{"compound": "orthorhombic Zn₃Se₂Te", "space_group": "C222, #21", "method": "HSE", "theoretical electronic band gap [eV]": 2.09}
{"compound": "D019 yttrium trialuminide", "method": "rVV10", "remark": "doubtful", "density of states within about 0.2 eV of the Fermi energy [states/eV per atom]": 0.316}
{"compound": "MnTiNbAu", "space_group": "P4mm", "method": "GGA-PBEsol", "V/N [Å^3/atom]": 15.6}
{"compound": "trigonal silver fulminate (AgNCO)", "space_group": "R-3", "system": "at 4 GPa", "method": "r²SCAN", "V/N [Å^3/atom]": 14.6, "experimental value": "AgNCO (R-3) at ambient pressure: volume 16.27 Å³/atom (diffraction)"}